Q: What does r2SCAN+rVV10 give for the (0001) surface of mercury bismuth arsenide HgBiAs in P3m1?
A: The surface energy γ is 0.4 J/m².

Q: What does r2SCAN give for rock salt KI?
A: The heat of formation is -1.7 eV per atom.
Measurements on it find a formation enthalpy of -327.9 kJ/mol (compiled standard enthalpy).

Task: estimate the r2SCAN result for the scandium sulfide Sc₂S₃ in R-3c.
Answer: calculated density 2.92 g/cm³, energy relative to competing phases 37 meV per atom and cohesive energy (E_coh) 5.54 eV per atom
Experimentally, Sc2S3 (Fddd) has a cohesive energy of 5.71 eV per atom (heats of formation). Experimentally, Sc2S3 (orthorhombic, Fddd) has a density of 2.91 g/cm³ (298 K).

Task: estimate the derived from DFT (r2SCAN) result for ScGaO3 in P63cm.
Answer: r2SCAN mean-field band gap underlying one-shot GW 3.93 eV

Q: What does r2SCAN give for orthorhombic MnCoSi in Pnma?
A: The maximum atomic magnetic moment μ_max is 3.37 μ_B, the saturation magnetization is 1.28 T, the magnitude of the spin polarisation of the Fermi-level density of states is 10 % and the energetic preference for ferromagnetism over the lowest-lying alternative ordering is 77 meV per magnetic atom.
Experiment gives MnCoSi (Pnma) an ordered moment of 2.6 μB (for Mn, at 4.2 K, by neutron diffraction).

Q: What does r2SCAN give for the terbium titanium nitride TbTi₂N in Cmmm?
A: The incompressibility is 111 GPa.

Q: What does r2SCAN+U give for the calcium manganese oxide Ca₄MnO₅ in C2/m?
A: The incompressibility is 123 GPa.

Task: estimate the r2SCAN+DMFT at 600 K with a fixed double counting, paramagnetic result for the lanthanum nickel germanide LaNiGe₃ in Cmmm (double counting: fixed, bands: r2scan, kelvin: 600).
Answer: computed paramagnetic-phase band gap from dynamical mean-field theory 0.0 eV, ratio of the DMFT effective mass to the band mass 1.08, Sommerfeld constant per formula unit calculated within DMFT 3.8 mJ/(mol K²), largest PM-state long-lived site magnetic moment along one axis calculated with DMFT 0.04 μ_B and largest instantaneous local magnetic moment along one axis from DMFT 0.97 μ_B

Task: estimate the r2SCAN result for the (100) surface of RhAl₂ intermetallic in Fd-3m.
Answer: surface energy γ 1.7 J/m²

Task: estimate the r2SCAN result for Th₅AsS₄ in Immm.
Answer: magnetization M 0.0 μ_B/atom

Task: estimate the r2SCAN result for Pd₄Zn₃Al intermetallic in I4/mmm.
Answer: heat of formation -0.7 eV per atom

Q: What does HSEsol give for ordered MgTe₀.₂Se₀.₈ in I-4m2?
A: The mean atomic volume is 27 Å³ per atom.

Q: What does r2SCAN+U give for the molybdenum oxide MoO₃ in P4/nmm?
A: The calculated density is 4.21 g/cm³ and the energy relative to competing phases is 27 meV per atom.
In experiments on MoO3 (orthorhombic, Pnma), the density is 4.69 g/cm³.

Task: estimate the r2SCAN result for Sr₂Rh intermetallic in Fm-3m.
Answer: shear elastic modulus 12 GPa and E 33 GPa

Task: estimate the r2SCAN result for Na₂ZnSi₂O₆ in Fdd2.
Answer: calculated density 3.11 g/cm³, energy relative to competing phases -3 meV per atom and cohesive energy (E_coh) 5.27 eV per atom
Measurements on it find a density of 3.1 g/cm³ (zinc chkalovite).

Q: What does r2SCAN+rVV10 give for MgGa₂GeN₄ in I-42m?
A: The heat of formation is -0.7 eV per atom.